Computed values

Cd₃In₃P₃Se₂S (space group Cm) by MACE-MPA-0 (machine-learned potential) => highest zone-centre vibration of the computed cell 311.9 cm⁻¹, energy of mixing from CdInPS and CdInPSe in the R3m structure -1.918 meV/atom
ε-Cu3Sn (space group Pmmn), +3% shear strain between [010] and [100] by DFT-r2SCAN => theoretical band gap 0.0 eV; vs experiment: unstrained Cu3Sn (phase not stated): band gap = 0 eV (a metal, no gap)
LuInSe2 (space group R3m) by PET-OMat-S (machine-learned potential) => bulk modulus 38 GPa
Hg4ZnS4Se (space group R3m), on the lattice of Cd4ZnS4Se by DFT-PBEsol => lowest optical phonon at the zone centre (negative if imaginary) 19.09 cm⁻¹
magnesium boron nitride (space group P4/mmm) by MACE-MPA-0 (machine-learned potential) => volume 11 Å³/atom; vs experiment: Mg3BN3 (P63/mmc): volume = 12.46 Å³/atom (diffraction)
Y6Al2C (space group Fm-3m), on the lattice of Y6Al2O by DFT-PBEsol => electron-phonon coupling constant λ 0.467, electrons' mean free path at 300 K 4.259 nm
Ga₄AlSb₂As₃ (space group R3m) by DFT-r2SCAN => volume 25 Å³/atom
K₂MgGeSe₄ (space group I4̄2m) by DFT-r2SCAN => volume 27 Å³/atom
ZrNiGe₂ (space group P4/nmm) by DFT-HSE06 => volume 16 Å³/atom
Ba2CuO2Se (space group P4/mmm) by r2SCAN+rVV10 => volume 20 Å³/atom
HfAgZn₂ (space group Fm3̄m) by PET-OMat-S (machine-learned potential) => energy of formation -0.1 eV/atom
TaFeNiAl (space group F4̄3m) by DFT-PBEsol => bulk modulus 187 GPa